hexagonal Ga2Cu2ZrSc (P-6m2) / r2SCAN+D3(BJ)+SOC / volume 16.2 Å³ per atom
tetragonal CoHf4P (I422) / PBEsol / elastic constant C33 201.8 GPa / elastic constant C44 66.73 GPa / Drude plasma energy (mean over directions) 2.637 eV / Drude plasma energy (in the basal plane) 2.495 eV / Drude plasma energy (along c) 2.901 eV / resistivity times mean free path, ρλ (mean over directions) 17.75 10⁻¹⁶ Ω m²
rhombohedral Zn2SSe (R3m) / r2SCAN / lowest optical phonon at the zone centre (negative if imaginary) 63.36 cm⁻¹ / mean lattice thermal conductivity at 300 K 17.67 W/(m K) / lattice thermal conductivity across the c axis at 300 K 17.76 W/(m K) / lattice thermal conductivity along the c axis at 300 K 17.49 W/(m K) / mean lattice thermal conductivity at 300 K with a single isotope of each element 18.56 W/(m K)
2H-chromium disulfide, [11-20]–[0001] shear strain: +1.8% / TASK / theoretical band gap 0.83 eV
B5N2P2As (I-4m2), -2% uniaxial strain along [001] / HSE06 / mean transverse strain 0.439 %
monoclinic Pt2CdSi2 (C2/m), using the MgPt2Si2 cell parameters / r2SCAN+rVV10 / density of states within about 0.2 eV of the Fermi level 0.310 states/eV per atom
rhombohedral CdMgO2 (R3m) / HSE06 / theoretical band gap 2.17 eV
NaRhTe2 (R-3m) / PBEsol / shear modulus (Hill average) 21.54 GPa / Young's modulus (Hill average) 55.70 GPa / elastic constant C11 105.8 GPa / elastic constant C12 36.73 GPa / elastic constant C13 27.36 GPa
Mo2RuCu (P4mm) / PET-OMAD-S (machine-learned potential) (remark: without LO-TO splitting) / highest zone-center phonon frequency 223 cm⁻¹
tetragonal AuNi2Pt3 (P4/mmm), under 10 GPa pressure / PBEsol / theoretical band gap 0.00 eV
cubic Zn3BeTe4 (P-43m), +3% isotropic strain within the (001) plane / BLYP+D3(BJ)-ATM (remark: without LO-TO splitting) / highest zone-center phonon frequency 413 cm⁻¹
trigonal Cu4SSeTe2 (P3m1) / MACE-MPA-0 (machine-learned potential) / formation energy -0.09 eV per atom
tetragonal Al3Ga2Hf (P-4m2) / PBEsol (remark: doubtful: the cell is unstable against strain in DFT) / elastic constant C11 145.0 GPa / elastic constant C12 36.66 GPa / elastic constant C13 67.04 GPa / elastic constant C33 189.6 GPa / elastic constant C44 -26.60 GPa
Sr2PtCuAs2 (P-6m2) / BLYP / volume 24.8 Å³ per atom
orthorhombic Al3PtMoTi (Amm2) / r2SCAN (remark: without LO-TO splitting) / highest zone-center phonon frequency 375 cm⁻¹
tetragonal SnCd2Ti (P4/mmm) / LDA (remark: without LO-TO splitting) / highest zone-center phonon frequency 229 cm⁻¹
AuSn2 (R-3m) / HSE06 (remark: doubtful) / volume 25.2 Å³ per atom [measured: AuSn2 (Pbca): volume = 23.88 Å³/atom (diffraction)]
K3LuV2O8 (P-3m1) / LDA (remark: doubtful: it includes the strain energy of another functional's geometry) / formation energy -2.87 eV per atom
cubic ZnPt6Mg (Fm-3m) / SG4 / bulk modulus 234 GPa
tetragonal Zn2AuMg (I4/mmm) / PET-MAD-S 1.6 (machine-learned potential) / shear modulus (Hill average) 22.71 GPa / Young's modulus (Hill average) 62.24 GPa / elastic constant C11 113.8 GPa / elastic constant C12 83.48 GPa / elastic constant C13 64.89 GPa / elastic constant C33 86.04 GPa
rhombohedral B6AlP5As2 (R3m) / r2SCAN / formation energy -0.26 eV per atom
MgCdSeS (Pc) / r2SCAN+D4 / mean electronic relative permittivity 5.115 / long-wavelength refractive index (mean over directions) 2.262
tetragonal Zn4AuPd3 (P4/mmm) / PBEsol / resistivity at 300 K 7.7 μΩ cm
orthorhombic Al2Cu2PtAg3 (Fmmm) / PET-MAD-S 1.6 (machine-learned potential) / elastic Debye temperature 274.6 K
tetragonal Ga2YGe2 (I4/mmm) / PBEsol / density of states within about 0.2 eV of the Fermi level 0.350 states/eV per atom / Drude plasma energy (mean over directions) 7.035 eV / Drude plasma energy (in the basal plane) 8.298 eV / Drude plasma energy (along c) 3.280 eV / resistivity times mean free path, ρλ (mean over directions) 10.77 10⁻¹⁶ Ω m² / resistivity times mean free path, ρλ (in the basal plane) 7.957 10⁻¹⁶ Ω m²
ScZnGaGe (Pmmm) / WC+SOC / density of states within about 0.2 eV of the Fermi level 0.411 states/eV per atom / mean Fermi velocity 6.406 10⁵ m/s
CsRbInGaO4 (I-4) / LDA / formation energy -1.84 eV per atom
Ba2SrPbTe3S (Pm) / PBEsol / shear modulus (Hill average) 18.64 GPa / Young's modulus (Hill average) 47.27 GPa / highest zone-centre vibration of the computed cell 166.5 cm⁻¹ / energy of mixing from Ba2SrPbTe4 and Ba2SrPbS4 in the P2/m structure 22.76 meV/atom / Poisson's ratio (Hill average) 0.268 / longitudinal speed of sound in a polycrystal 3.223 km/s
Ba2ZnO3 (Cmc21) / rigid-ion Morse (force field) (remark: doubtful) / lowest optical phonon at the zone centre (negative if imaginary) 66.67 cm⁻¹
trigonal Y2BaSe3 (P-3m1) / MACE-MPA-0 (machine-learned potential) / formation energy -1.86 eV per atom
tetragonal AgRuTi4 (P4/mmm) / optPBE-vdW / formation energy -0.29 eV per atom
AlPtNiZn (I-4m2) / PET-OMat-S (machine-learned potential) / shear modulus (Hill average) 64.64 GPa / Young's modulus (Hill average) 171.9 GPa / elastic constant C11 234.7 GPa / elastic constant C12 122.6 GPa / elastic constant C13 146.6 GPa / elastic constant C33 215.7 GPa